Computed values

- CoPdGe2 in P21, monoclinic, -3% biaxial strain in the (001) plane: vdW-DF-cx average DOS within approximately ±0.2 eV of the Fermi level 0.513 states/eV per atom
- CoPd3GeSi3 in Pm, monoclinic: DFT (PBE) avg. NN distance at the Pd site (10 neighbors) 2.678 angstrom
- NbSi3C2Ge2 in P3m1, trigonal: DFT (PBE) average DOS within approximately ±0.2 eV of the Fermi level 0.373 states/eV per atom
- LuNbO4 in P-4m2, tetragonal: DFT (PBE) hole eff. mass (directional harmonic avg.) 1.480 m_e
- 3C-SiC, +0.5% biaxial strain in the (001) plane: DFT (PBEsol) lowest zone-centre optic mode frequency (negative when imaginary) 779.8 cm⁻¹, direction-averaged optical dielectric constant 7.088, zero-frequency electronic refractive index (directional average) 2.662, double refraction (n_e − n_o) -0.006; vs experiment: unstrained SiC (3C, F-43m): electronic permittivity = 6.52; unstrained SiC (phase not stated): size of the birefringence = 0.043 (visible); unstrained SiC (β (zincblende), F-43m): refractive index = 2.64
- GaAlN2 in Pm, monoclinic, -1.2% biaxial strain in the (010) plane: HSE06@PBE calculated direct gap E_g,dir 4.395 eV
- Fe2PdNi in Pmm2, orthorhombic: PET-OMat-S (machine-learned potential) enthalpy of formation 0.0 eV/atom
- GdB12 in Fm-3m, cubic, +1% uniaxial strain along [110]: MACE-MPA-0 (machine-learned potential) strain energy 0.905 meV per atom, applied uniaxial stress (σ > 0 for tension) 3.556 GPa
- WSeTe, sheet, +6% uniaxial strain along a shortest lattice vector: PW91 (remark: doubtful) average DOS within approximately ±0.2 eV of the Fermi level 0.119 states/eV per atom
- SnF4 in I4/mmm, tetragonal, -1.6% biaxial strain in the (001) plane: rev-vdW-DF2 volume per atom 13 Å³/atom; vs experiment: unstrained SnF4 (I4/mmm): volume = 13.01 Å³/atom (diffraction)
- CTi2O6 in C222, orthorhombic: DFT (PBE) crystallographic density D_x 2.438 g cm⁻³, average nearest-neighbor distance ⟨d_NN⟩ 1.579 angstrom, lattice parameter along the a axis 5.482 angstrom, unit-cell parameter b 8.752 angstrom, unit-cell edge length c 5.784 angstrom, avg. NN distance at the C site (4 neighbors) 1.388 angstrom
- VTa2NbO8 in Cmm2, orthorhombic, +2% biaxial strain in the (001) plane: DFT (PBEsol) lattice parameter along the a axis 6.866 angstrom, unit-cell parameter b 6.932 angstrom, unit-cell edge length c 5.845 angstrom, crystallographic density D_x 7.566 g cm⁻³, average nearest-neighbor distance ⟨d_NN⟩ 2.011 angstrom, d_min(O–first shell) 1.991 angstrom
- B6N5P in P-6m2, hexagonal: rev-vdW-DF2 volume per atom 10 Å³/atom
- WTiSe2Te2 in P-6m2, hexagonal, +1.5% biaxial strain in the (0001) plane, other dimensions held: rev-vdW-DF2 average nearest-neighbor distance ⟨d_NN⟩ 2.675 angstrom, d_min(Ti–first shell) 2.602 angstrom, distance from Ti to its farthest first-shell neighbor 2.602 angstrom
- SmV3Ni2 in P6/mmm: DFT (PBE) enthalpy of formation 0.0 eV/atom
- NiAs-type MoN in P63/mmc, hexagonal: r2SCAN meta-GGA average DOS within approximately ±0.2 eV of the Fermi level 0.446 states/eV per atom, mean Fermi velocity ⟨v_F⟩ 7.271 10⁵ m/s
- PbGeSiO6 in P2: SCAN volume per atom 18 Å³/atom
- Mo2Se3Te in P-3m1, trigonal: r2SCAN+D3(BJ) crystallographic density D_x 7.124 g cm⁻³, average nearest-neighbor distance ⟨d_NN⟩ 2.562 angstrom, lattice parameter along the a axis 3.358 angstrom, unit-cell edge length c 26.56 angstrom
- cubic AlSb: TPSS VRH Poisson's ratio 0.260, empirically estimated Vickers hardness 4.462 GPa, polycrystalline longitudinal sound velocity 4.698 km s⁻¹, transverse wave speed c_T in a polycrystalline solid 2.675 km s⁻¹, Θ_D (elastic) 285.2 K; vs experiment: Poisson's ratio = 0.268 (isotropic average of measured elastic constants), Knoop hardness = 4 GPa, longitudinal speed of sound = 4.85 km/s (298 K), transverse speed of sound = 2.84 km/s, Debye temperature = 292 K
- Ga6PN5 in P31m, trigonal: r2SCAN meta-GGA enthalpy of formation -0.5 eV/atom
- MoIrSi in F-43m: PET-OMat-S (machine-learned potential) polycrystalline shear modulus in the Voigt-Reuss-Hill approximation 64.80 GPa, isotropic Young's modulus in the Voigt–Reuss–Hill (VRH) scheme 177.3 GPa, elastic stiffness c11 285.6 GPa, elastic stiffness c12 193.3 GPa, elastic stiffness c44 81.34 GPa, VRH Poisson's ratio 0.368
- γ-Nb4N3 in I4/mmm, tetragonal, +3% biaxial strain in the (001) plane: DFT (PBEsol) lattice parameter along the a axis 4.490 angstrom, unit-cell edge length c 8.469 angstrom, crystallographic density D_x 8.044 g cm⁻³, average nearest-neighbor distance ⟨d_NN⟩ 2.133 angstrom, d_min(Nb–first shell) 2.117 angstrom, distance from Nb to its farthest first-shell neighbor 2.246 angstrom; vs experiment: unstrained Nb4N3 (γ, I4/mmm): a = 4.386, c = 8.683 Å; unstrained NbN0.75 (alloy, γ, I4/mmm): density = 8.32 g/cm³ (pycnometric)
- AsSbSTe2, sheet, +1.5% biaxial strain in its plane: DFT (PBEsol) (remark: doubtful: the k-points may have missed a band edge, or a crossing of bands) electron affinity χ 5.1 eV
- Ta5W2C7 in R-3m, rhombohedral: r2SCAN meta-GGA average DOS within approximately ±0.4 eV of the Fermi level 0.344 states/eV per atom
- Zn2Pb in Fd-3m, cubic: r2SCAN meta-GGA average DOS within approximately ±0.2 eV of the Fermi level 0.433 states/eV per atom
- NaLaTi2O6 in P4/mmm, tetragonal: TPSS (remark: doubtful) hole eff. mass (directional harmonic avg.) 1.242 m_e
- YMg3Si2 in P6/mmm, hexagonal: DFT-LDA average DOS within approximately ±0.2 eV of the Fermi level 0.461 states/eV per atom
- MgCdCl4, sheet: PBE+D3 electron affinity χ 3.5 eV
- Al3NPAs in P3m1: PET-OMat-S (machine-learned potential) polycrystalline shear modulus in the Voigt-Reuss-Hill approximation 37.43 GPa, isotropic Young's modulus in the Voigt–Reuss–Hill (VRH) scheme 98.37 GPa, elastic stiffness c11 126.7 GPa, elastic stiffness c12 62.09 GPa, elastic stiffness c13 57.56 GPa, elastic stiffness c33 198.0 GPa
- HfZrO4 in Pc, monoclinic, at 16 GPa: rVV10 calculated energy gap 4.4 eV
- BeMg3S3Se in R3m, rhombohedral: PET-OMAD-S (machine-learned potential) polycrystalline shear modulus in the Voigt-Reuss-Hill approximation 17.54 GPa, isotropic Young's modulus in the Voigt–Reuss–Hill (VRH) scheme 47.85 GPa, elastic stiffness c11 82.37 GPa, elastic stiffness c12 44.43 GPa, elastic stiffness c13 39.79 GPa, elastic stiffness c33 118.2 GPa
- LuPtBi in P-43m, cubic: r2SCAN meta-GGA (remark: doubtful: it includes the strain energy of another functional's geometry) enthalpy of formation -0.9 eV/atom